## La4Zn4InGa3 (Pm)
HSE06 results
E_f: -0.60 eV/atom

## tetragonal Ba₂Ca₂SbBiS (I4mm)
r2SCAN results
E_f: -1.59 eV/atom

## monoclinic gold(III) chloride (P2₁/c), +3% biaxial strain in the (001) plane
r2SCAN+D3(BJ) results
lattice constant a: 6.666 Å
lattice parameter b: 11.27 Å
unit-cell edge length c: 6.219 Å
calculated density: 4.732 g cm⁻³
mean distance to the closest neighbouring atom: 2.283 Å
d_min(Au–first shell): 2.257 Å
observed: AuCl3 (P21/c): a = 6.57, b = 11.04, c = 6.44 Å (X-ray cell quoted from Acta Cryst. 11, on the paper's own axes); unstrained AuCl3 (P21/c): density = 4.67 g/cm³

## rhombohedral Mg₂Fe₃Ge (R3̄m)
PBEsol results
volume: 13.8 A^3/atom

## cubic Mg₆SnO₈ (Fm3̄m), +1.5% biaxial strain in the (001) plane
r2SCAN results
energy relative to the unstrained structure: 3.354 meV per atom
average in-plane stress (σxx + σyy)/2 (tensile > 0): 3.658 GPa

## tetragonal Ir₈Ni (I4/mmm), +1.5% uniaxial strain along [100]
r2SCAN results
theoretical E_gap: 0.00 eV

## orthorhombic Nb₅Pb (Cmmm), +0.5% biaxial strain in the (010) plane
r2SCAN results
density of electronic states g(E) within roughly 0.2 eV on either side of the Fermi level: 0.793 states/eV per atom
energy relative to the unstrained structure: 0.757 meV per atom
average in-plane stress (σxx + σyy)/2 (tensile > 0): 1.179 GPa

## orthorhombic SrCaY₄O₈ (Amm2), +2.4% biaxial strain in the (001) plane, other dimensions held
DD-r2SCANH results
theoretical direct gap Eg,dir: 5.903 eV

## trigonal Pt₃Pb₃Se₅Te (P3m1)
r2SCAN results
calculated density: 9.890 g cm⁻³
mean distance to the closest neighbouring atom: 2.750 Å
lattice constant a: 3.827 Å
unit-cell edge length c: 22.89 Å
mean distance between the platinum site and the 6 closest atoms: 2.617 Å

## trigonal Hf₅TaAlC₃ (P3m1)
r2SCAN results
calculated density: 11.64 g cm⁻³
mean distance to the closest neighbouring atom: 2.349 Å
lattice constant a: 3.217 Å
unit-cell edge length c: 18.09 Å
mean distance between the aluminum site and the 6 closest atoms: 2.967 Å

## cubic triiron aluminide (Fm3̄m), -3.6% uniaxial strain along [111]
PBEsol results
volume: 11.1 A^3/atom

## orthorhombic ZrSnS₄ (Imm2), on the lattice of ZrSnSe4
HSE06 results
theoretical direct gap Eg,dir: 2.080 eV

## trigonal Hf₂VS₂Se₄ (P3̄m1)
LDA results
density of electronic states g(E) within roughly 0.2 eV on either side of the Fermi level: 0.264 states/eV per atom
spin polarization ratio near the Fermi energy: 65.14 %
largest on-site spin moment: 1.125 μB

## UNiSn2 (P4/nmm)
BEEF-vdW results
remark: not the ground state
magnetization M: 0.61 Bohr magnetons per atom

## orthorhombic ordered WSi₁.₅Ge₀.₅ (Amm2), -1.2% uniaxial strain along [100]
LAK results
density of electronic states g(E) within roughly 0.2 eV on either side of the Fermi level: 0.073 states/eV per atom

## trigonal PdRuF₆ (P312)
MACE-MPA-0 (machine-learned potential) results
K0: 42 GPa

## monoclinic La₄IrRh₃Au₂ (Cm), +2.25% uniaxial strain along [100], other dimensions held
HISS+SOC results
theoretical E_gap: 0.00 eV

## orthorhombic tantalum disulfide (Fmm2), started as Cmm2
rVV10 results
volume: 20.3 A^3/atom
observed: TaS2 (P63/mmc): volume = 19.18 Å³/atom (diffraction)

## orthorhombic Sc₄N₂Te₃ (Pnma), +1.5% uniaxial strain along [100]
PET-MAD-S 1.6 (machine-learned potential) results
volume: 22.9 A^3/atom

## NaCl-type gallium telluride, at 4 GPa
HISS results
volume: 23.3 A^3/atom
observed: GaTe (C2/m) at ambient pressure: volume = 29.94 Å³/atom (diffraction)

## monoclinic Y₃Al₃In₂N₈ (P2/m)
LAK results
harmonic mean of the directional hole effective masses: 0.709 m_0

## rhombohedral ZrTeFI (R3m), R3m order with 55% unlike pairs
rVV10 results
E_f: -1.80 eV/atom

## tetragonal WCo₂Pt (I4̄m2), no spin
PBEsol results
lattice constant a: 3.643 Å
unit-cell edge length c: 7.564 Å
calculated density: 16.43 g cm⁻³
mean distance to the closest neighbouring atom: 2.576 Å

## monoclinic C₁₈H₁₀Cl₂N₂O₄ (P2₁/c)
SCAN+rVV10 results
volume: 9.6 A^3/atom
observed: volume = 10.73 Å³/atom (305 K, diffraction)

## orthorhombic Mg₂ZnAs₂ (Ibam)
r2SCAN results
calculated density: 4.451 g cm⁻³
mean distance to the closest neighbouring atom: 2.589 Å
lattice constant a: 6.478 Å
lattice parameter b: 10.99 Å
unit-cell edge length c: 5.531 Å
mean distance between the arsenic site and the 7 closest atoms: 2.723 Å

## cubic Ti₃Mo₅ (Im3̄m)
r2SCAN+rVV10 results
density of electronic states g(E) within roughly 0.2 eV on either side of the Fermi level: 1.291 states/eV per atom

## Ti₃AlN₂ MAX phase
MS0 results
density of electronic states g(E) within roughly 0.4 eV on either side of the Fermi level: 0.430 states/eV per atom

## orthorhombic Ni₃Ag₅ (Cmmm), no spin
r2SCAN results
remark: doubtful: it includes the strain energy of another functional's geometry
total energy minus that of the run with ferromagnetic starting moments: 14.63 meV per Ni atom

## cubic K₂BiRuO₆ (Fm3̄m), on the lattice of K2NbRuO6
MACE-MPA-0 (machine-learned potential) results
modulus of rigidity (Hill average): 70.61 GPa
VRH Young's modulus: 187.4 GPa
elastic modulus C11: 368.4 GPa
elastic modulus C12: 87.10 GPa
elastic modulus C44: 42.78 GPa
Poisson's ratio (Voigt–Reuss–Hill average): 0.327

## Rb2FeSe2O6 (R-3m)
PBEsol results
modulus of rigidity (Hill average): 23.79 GPa
VRH Young's modulus: 62.45 GPa
elastic modulus C11: 117.9 GPa
elastic modulus C12: 49.34 GPa
elastic modulus C13: 26.90 GPa
elastic modulus C33: 77.18 GPa

## orthorhombic Ti₃MoCo₂Si₂Ge (Amm2)
r2SCAN results
volume: 13.8 A^3/atom

## Cd2Pb2Sb3P (C2), on the lattice of Cd2Ge2Sb3P
HISS results
theoretical E_gap: 0.00 eV